Crystal  Symmetry  Functional  Isotropic Poisson ratio (VRH)  Longitudinal wave velocity of the polycrystalline aggregate [km s⁻¹]  Transverse sound velocity vt of the polycrystalline aggregate [km s⁻¹]  Debye temperature (elastic) [K]  experiment
RuNbK2O6  Fm-3m  PBEsol  0.246  8.284  4.809  693.8  -
InRu2Ta  Fm-3m  r2SCAN  0.284  5.591  3.071  405.2  -
Ti3Ga  Pm-3n  r2SCAN  0.264  6.279  3.558  465.8  Ti3Ga (P63/mmc): Debye temperature = 430 K (polycrystal, calorimetric, specific heat)
MgRa2SeO6  Fm-3m  PBEsol  0.279  5.007  2.773  389.2  -
Hf3MgN4  Pm-3m  BEEF-vdW  0.205  6.569  4.000  584.3  -
SnCu4Sb  R-3m  PBEsol  0.451  3.752  1.121  149.5  -
NiCa2P  Amm2  PBEsol  0.281  5.300  2.926  351.5  -
MnVK2F6  Fm-3m  PBEsol+U  0.304  5.687  3.016  411.4  -
RhNaTl2F6  Fm-3m  PBEsol  0.321  3.310  1.701  229.2  -
Al2La6O  Fm-3m  HSE06  0.247  3.773  2.188  234.8  -
YScPdAg  Amm2  PBEsol  0.367  4.159  1.904  232.2  -
NaIn2GaF6  Fm-3m  PBEsol  0.394  3.642  1.522  208.9  -
MoWTaAg  Pmmm  PBEsol  0.381  4.662  2.047  272.1  -
Ba2Ge  Fm-3m  PET-OMAD-S (machine-learned potential)  0.244  2.930  1.705  162.9  -
TaHf3P  Pm-3m  HSE06  0.267  4.575  2.581  306.6  -
Lu2Zr2S7  Fd-3m  PBEsol  0.367  4.777  2.189  261.1  -